First-principles data

Task: estimate the PBEsol result for InSbSe₂ (space group #166).
Answer: average volume per atom 26 Å³/atom

Q: What does PBEsol give for Ba₂CdWO₆ (space group #87) (at 2 GPa)?
A: The average volume per atom is 14 Å³/atom.

Q: What does MACE-MPA-0 (machine-learned potential) give for Hf3MoCN3 (space group Pm-3m)?
A: The average volume per atom is 12 Å³/atom.

Q: What does r2SCAN give for Na₂PdC₂ (space group #164) (-2.4% uniaxial strain along [0001])?
A: The average volume per atom is 18 Å³/atom.

Task: estimate the EAM (force field) result for Ag₄Al (space group #71) (at 15 GPa).
Answer: average volume per atom 15 Å³/atom

Task: estimate the r²SCAN+rVV10 result for CaSnO₃ (space group #12).
Answer: average volume per atom 14 Å³/atom
Experimentally, CaSnO3 (Pm-3m) has a volume of 10.97 Å³/atom (diffraction).

Task: estimate the PBEsol result for SrPbSO6 (space group P312).
Answer: average volume per atom 13 Å³/atom

Q: What does PBEsol give for Na₂ZnSiTe₄ (space group #82)?
A: The average volume per atom is 32 Å³/atom.

Q: What does PBEsol give for GaTaO₄ (space group #65)?
A: The average volume per atom is 11 Å³/atom.

Task: estimate the rVV10 result for HfZr₂S₂Se₄ (space group #156) (at 3 GPa).
Answer: average volume per atom 23 Å³/atom

Q: What does r²SCAN+D3(BJ)-ATM give for HfSe₂I₂ (space group #12)?
A: The average volume per atom is 33 Å³/atom.

Task: estimate the vdW-DF-cx result for Ni3InSn2 (space group P6/mmm) (+3% biaxial strain in the (0001) plane).
Answer: average volume per atom 18 Å³/atom

Q: What does HSE06 give for V₂TaSn (space group #63) (-1.5% biaxial strain in the (001) plane)?
A: The average volume per atom is 16 Å³/atom.

Q: What does r²SCAN+D3(BJ)-ATM+SOC give for gurimite (Ba₃V₂O₈) (+0.75% uniaxial strain along [1-100])?
A: The average volume per atom is 16 Å³/atom.
Experimentally, unstrained Ba3V2O8 (R-3m) has a volume of 15.70 Å³/atom (diffraction).

Q: What does GFN1-xTB (tight binding) give for Al₆As₅Sb (space group #115) (at 1 GPa)?
A: The average volume per atom is 22 Å³/atom.

Task: estimate the r²SCAN+SOC result for LaMoN₃ (space group #26) (-0.8% uniaxial strain along [010]).
Answer: average volume per atom 13 Å³/atom